Computed values

| Formula | Space group | Case | Theory | Remark | Result | experiment |
|---|---|---|---|---|---|---|
| monoclinic strontium metaantimonate (SrSb2O6) | C2/m, No. 12 | - | HSE | - | calculated VBM–CBM gap 3.6 eV | SrSb2O6 (P-31m): band gap 5.0 eV (powder, optical) |
| cubic Hf4Ru7Ge6 | Im-3m, No. 229 | Nb-on-Hf substitution (Nb(Hf)), 1 out of 8 | GGA-PBEsol | - | substitutional energy 1.3 eV | - |
| orthorhombic Zn2AlNO2 | Cmc2_1, No. 36 | Pb-on-Al substitution (Pb(Al)), 1 out of 6 | r²SCAN | - | a-axis length 9.630 Å; unit-cell edge length b 5.570 Å; unit cell dimension c 5.242 Å; average distance from the dopant site to its 4 nearest neighbors 2.210 Å; atomic volume change ΔΩ/Ω_0 3.920 % | - |
| CuC4NH3I | P-1 | sheet, 1 layer | MACE-MPA-0+D3(BJ) (machine-learned potential) | - | cleavage energy 0.2 J/m^2 | - |
| cubic Tl2ReCl6 | Fm-3m, No. 225 | Pb-on-Tl substitution (Pb(Tl)), 1 out of 8 | HSE | not the ground state | total magnetization of the cell 11 μB; largest local magnetic moment (spin contribution) 2.395 μB | - |
| LaZrPd2 | - | (110) thin film, thickness t ≈ 7 Å (ordered-cell indices), Lu substitution at the outermost La sites | GGA-PBEsol | - | average nearest-neighbor distance 2.804 Å; vertical distance between the top and bottom atoms 4.877 Å; distance from a substituted site to the nearest host atom in the film 3.161 Å | - |
| MgScPd4Ga2 | R-3m | - | r²SCAN | - | N(E) within ~0.2 eV of E_F 0.388 states/eV per atom | - |
| tetragonal indium phosphate (InPO4) | I-4, No. 82 | - | BEEF-vdW | - | CBM effective mass 0.59 mₑ | - |
| WSnS2Te2 | Cm | As substituting for Te (9-fold site), 1 in 12 | r²SCAN+rVV10+SOC | doubtful: it includes the strain energy of another functional's geometry | substitutional energy 0.1 eV | - |
| Y3Rh2Sn | - | (101) thin film, thickness t ≈ 10 Å (ordered-cell indices), Ir substitution at the outermost Rh sites | mBEEF | - | work function Φ 3.4 eV | - |
| trigonal Cd6S4SeTe | P3m1, No. 156 | neutral Cd monovacancy (V(Cd)) (site 4 of 6), supercell of 36 atoms | HSEsol | - | calculated largest spacing between adjacent energy levels near the Fermi level 0.875 eV; calculated highest occupied to lowest unoccupied eigenvalue gap 0.000 eV | - |
| rhombohedral Ti2CuAl4 | R3m, No. 160 | (11-20) slab, 7.0 Å slab | WC | - | work function Φ 3.5 eV | - |
| Fr3Cu3As2 | R-3m | Ge substituting for As, 1 in 8 | ωB97X | - | calculated highest occupied to lowest unoccupied eigenvalue gap 4.955 eV; total magnetization of the cell 1 μB; largest local magnetic moment (spin contribution) 0.236 μB | - |
| SrRhO6I | P312 | - | BEEF-vdW | - | calculated lowest direct bandgap 2.104 eV | - |
| monoclinic Ti7Nb3 | C2/m, No. 12 | - | HSEsol | - | N(E) within ~0.2 eV of E_F 1.083 states/eV per atom | - |
| Mo3VS4Te4 | Imm2 | neutral S vacancy (next to 2 Mo and 1 V), 24-atom cell | HSEsol | - | N(E) within ~0.4 eV of E_F 0.101 states/eV per atom | - |
| monoclinic Nb3AsS6 | P2_1/m, No. 11 | - | WC | - | N(E) within ~0.4 eV of E_F 0.468 states/eV per atom | - |
| orthorhombic HfSi2C3 | Imm2, No. 44 | La-on-Hf substitution (La(Hf)), 1 out of 9 | HSE | doubtful: it includes the strain energy of another functional's geometry | substitutional energy 3.2 eV | - |
| cubic YPo | Fm-3m, No. 225 | - | PET-MAD-S 1.6 (machine-learned potential) | - | formation energy -1.1 eV atom⁻¹ | - |
| triclinic In2Ga2B4As5P3 | P1, No. 1 | - | GGA-PBEsol | - | mass density 5.117 g/cm3; average nearest-neighbor distance 2.139 Å; a-axis length 6.328 Å; unit-cell edge length b 7.272 Å; unit cell dimension c 7.495 Å; average As nearest-neighbor distance 2.109 Å | - |
| trigonal Mg3Cd3STe5 | P3m1, No. 156 | neutral Cd monovacancy (V(Cd)) (next to 4 Te), supercell of 48 atoms | r²SCAN | - | calculated largest spacing between adjacent energy levels near the Fermi level 1.029 eV; calculated highest occupied to lowest unoccupied eigenvalue gap 0.000 eV | - |
| tetragonal Ag4CuIn | P4/mmm, No. 123 | (110) slab, 4.2 Å slab | LDA | doubtful: it includes the strain energy of another functional's geometry | γ_surf 1.2 J/m^2 | - |
| Y3Pt2AgIn3 | P-62m | (10-10) surface, 13.3 Å film | r²SCAN+rVV10+SOC | - | γ_surf 1.7 J/m^2 | - |
| trigonal MnHfSb2 | P-3m1, No. 164 | (10-10) slab, 3.4 Å slab | HSE | - | work function Φ 4.7 eV | - |